Simulation summary

## HfTiSnS₆ in P3m1
HSE06 hybrid DFT results
calculated bandgap energy: 1.3 eV

## Mg-Sc-Au compound MgScAu in P-62m
PET-OMat-S (machine-learned potential) results
remark: doubtful: it relaxed to a cell whose proportions differ from the given one's by over 8%
average volume per atom: 20 Å3/atom

## lanthanum niobium oxide La<sub>3</sub>NbO<sub>7</sub> in Cmcm
GGA-PBEsol results
lowest zone-center optical phonon frequency (negative if imaginary): -47.51 cm-1
average electronic part of the relative permittivity: 5.155
static refractive index n(0) averaged over directions: 2.270

## Sc-Ir-Zn compound Sc<sub>3</sub>IrZn<sub>2</sub> in I4/mmm, under biaxial strain of +1% in the (001) plane
r2SCAN meta-GGA results
N(E) within ~0.4 eV of E<sub>F</sub>: 0.539 states/eV per atom
total energy per atom referenced to zero strain: 1.834 meV atom⁻¹
mean in-plane stress (negative in compression): 1.663 GPa

## CdCaOS in P6<sub>3</sub>mc, ε_[0001] = +1.5%, uniaxial
GGA-PBEsol results
harmonic mean of the directional hole effective masses: 0.491 m_0
total energy per atom referenced to zero strain: 1.022 meV atom⁻¹
uniaxial tensile stress (negative in compression): 1.199 GPa

## yttrium scandium indium nitride YSc<sub>2</sub>InN in P4/mmm
HSE06 hybrid DFT results
remark: doubtful: it includes the strain energy of another functional's geometry
formation enthalpy: -1.2 eV per atom

## Ta2Cr3 in I4/mmm
SevenNet-0 (machine-learned potential) results
formation enthalpy: -0.1 eV per atom

## Y-Mn-In compound YMnIn in C2/m
GGA-PBEsol results
bulk elastic modulus: 85 GPa

## magnesium zirconium nitride MgZrN<sub>2</sub> in I4<sub>1</sub>/amd
r2SCAN meta-GGA results
elastic stiffness c13: 119.5 GPa
elastic stiffness c33: 265.1 GPa
elastic stiffness c44: 161.1 GPa
Poisson's ratio ν<sub>H</sub> in the Hill approximation: 0.210
longitudinal sound speed in the polycrystalline material: 8.653 km/s
S-wave velocity of the polycrystalline material: 5.244 km/s

## zirconium trisulphide (ZrS<sub>3</sub>) in P2<sub>1</sub>/m, applied [001]–[010] shear of +6.75%
rev-vdW-DF2 results
remark: doubtful
harmonic mean of the directional hole effective masses: 0.789 m_0
experimental value: unstrained ZrS3 (P21/m): hole mass 0.49 m_e (along a, nano-ARPES)

## silver copper chloride Ag<sub>4</sub>CuCl<sub>5</sub> in R3m, under biaxial strain of +0.8% in the (0001) plane
r2SCAN meta-GGA results
harmonic mean of the directional hole effective masses: 1.539 m_0
total energy per atom referenced to zero strain: 0.099 meV atom⁻¹
mean in-plane stress (negative in compression): 0.165 GPa

## C<sub>2</sub>As<sub>2</sub>O<sub>6</sub>S<sub>2</sub> in C2/c, at p = 6 GPa
r2SCAN+D3(BJ) results
average volume per atom: 13 Å3/atom

## niobium iridium silicide NbIrSi in F-43m, at the lattice parameters of NbIrGe
HSE06 hybrid DFT results
calculated bandgap energy: 1.2 eV

## ZrHf<sub>4</sub>S<sub>6</sub>Se<sub>4</sub> in P3m1, at p = 0.5 GPa
TPSSh results
calculated direct band gap: 1.889 eV

## TaPtS<sub>2</sub>Se<sub>2</sub> in C2/m
HSE06+D3(BJ) results
N(E) within ~0.2 eV of E<sub>F</sub>: 0.333 states/eV per atom

## Ni-Au-Sn compound Ni<sub>2</sub>AuSn<sub>4</sub> in R-3m, under biaxial strain of +3.6% in the (11-20) plane
PET-MAD-S 1.6 (machine-learned potential) results
total energy per atom referenced to zero strain: 21.97 meV atom⁻¹
mean in-plane stress (negative in compression): 4.621 GPa

## C<sub>18</sub>H<sub>14</sub>N<sub>2</sub>S<sub>4</sub> in P2<sub>1</sub>/c, under biaxial strain of -1% in the (100) plane
vdW-DF-C09 results
remark: doubtful
harmonic mean of the directional hole effective masses: 4.059 m_0

## FeV2TeSe5 in Cm, on the lattice of FeV2TeS5
r2SCAN+rVV10 results
net magnetic moment μ: 0.3 μ_B/atom

## nickel tantalum fluoride NiTaF<sub>6</sub> in I4/mmm
GGA-PBEsol results
average volume per atom: 16 Å3/atom

## ordered Ba<sub>0.25</sub>Ca<sub>0.75</sub>O in Cmmm
r2SCAN meta-GGA results
average volume per atom: 16 Å3/atom

## MnCo2Ge in Fm-3m, +3% biaxial strain in the (001) plane
PBEsol+SOC results
N(E) within ~0.2 eV of E<sub>F</sub>: 0.340 states/eV per atom
largest local spin magnetic moment μ<sub>spin</sub>: 3.022 Bohr magnetons
maximum on-site orbital magnetic moment (absolute value): 0.030 Bohr magnetons
experimental value: unstrained MnCo2Ge (L21, Fm-3m): ordered moment 3.6 μB (for Mn)

## lead tin mercury telluride PbSn<sub>2</sub>HgTe<sub>4</sub> in Imma, Imma ordering, 62% unlike pairs
PET-OMat-S (machine-learned potential) results
formation enthalpy: -0.2 eV per atom

## ruthenium selenide RuSe<sub>4</sub> in C2/m, under biaxial strain of +1.5% in the (001) plane
OFR2 results
N(E) within ~0.2 eV of E<sub>F</sub>: 0.305 states/eV per atom

## ordered Hf<sub>0.5</sub>Zr<sub>0.5</sub>O<sub>2</sub> in P-4m2, under biaxial strain of -1.2% in the (001) plane
AM05 results
harmonic mean of the directional hole effective masses: 1.145 m_0